Computed values

LaGaSe2 (space group P21), +3% biaxial strain in the (001) plane, other dimensions held by MACE-MPA-0 (machine-learned potential) (remark: without LO-TO splitting) => highest zone-center phonon frequency 178 cm-1
AuAsO4 (space group I-4) by MACE-MPA-0 (machine-learned potential) (remark: without LO-TO splitting) => highest zone-center phonon frequency 744 cm-1
scheelite-type CaMoO₄ (space group I4₁/a, #88), uniaxially strained by +2% along [001], zero transverse strain by DFT-PBEsol (remark: without LO-TO splitting) => highest zone-center phonon frequency 876 cm-1; vs experimental value: unstrained CaMoO4 (I41/a): highest zone-centre phonon = 877 cm⁻¹ (Raman spectroscopy)
RbLaSe₂ (space group R-3m, #166) by PET-OMAD-S (machine-learned potential) (remark: without LO-TO splitting) => highest zone-center phonon frequency 140 cm-1